First-principles data

DFT (r2SCAN) run on S1 Se3 W2, nanosheet, biaxial in-plane strain ε = +2.4% finished: m_h* (harmonic average over directions) = 1.806 m_e, total energy per atom referenced to zero strain = 17.16 meV per atom, avg. in-plane σ_2D (tension > 0) = 3.593 N/m
DFT (LDA) run on S2 Se1 Zn3 [P3m1, No. 156], (11-20) in-plane biaxial strain of -2.4% finished: calculated E_g^dir = 1.227 eV
PBE+D3(BJ) run on S1 Se1 Sn1 [P3m1, No. 156], uniaxial strain ε = +1.2% along [1-100] finished: volume per atom = 24.1 A^3/atom
DFT-PBE run on Ge3 Si5 Ti8 [C2/m, No. 12] finished: E_form = -0.50 eV/atom
GLLB-SC run on Ga2AlAs3 [P3m1] finished: calculated E_g^dir = 1.429 eV
DFT-PBEsol run on Li2BaTa2O7 [I4/mmm], +1.5% uniaxial strain along [110] finished: average electron effective mass = 0.42 m_e
DFT (r2SCAN) run on C1 Ge5 Sn4 [R3m, No. 160] finished: D(E) averaged from about 0.2 eV below to about 0.2 eV above E_F = 0.167 states/eV per atom
MACE-MPA-0 (machine-learned potential) run on stannite-type Cu2CoSiS4, at 5 GPa finished: volume per atom = 16.7 A^3/atom; vs measured: Cu2CoSiS4 (I-42m) at ambient pressure: volume 17.87 Å³/atom (diffraction)
DFT-PBEsol run on Br1 P1 Pb1 Ti1, nanosheet finished: average nearest-neighbor distance = 2.535 Å, thickness d from the bottommost to the topmost atom = 6.234 Å, cell parameter a = 3.438 Å, unit cell dimension b = 6.676 Å, mean distance between the titanium site and the 5 closest atoms = 2.504 Å
DFT-PBE run on Ba2 O6 Pb1 Zr1 [P4/mmm, No. 123], (110) in-plane biaxial strain of +1% finished: average electron effective mass = 0.29 m_e
DFT-PBE run on alpha-cristobalite SiO2, uniaxial strain ε = -2% along [110] finished: mean transverse normal strain = 0.033 %
DFT-PBE run on BaPbTi2O6 [P4/mmm], -1.5% biaxial strain in the (001) plane (remark: doubtful: it includes the strain energy of another functional's geometry) finished: total energy per atom referenced to zero strain = 17.16 meV per atom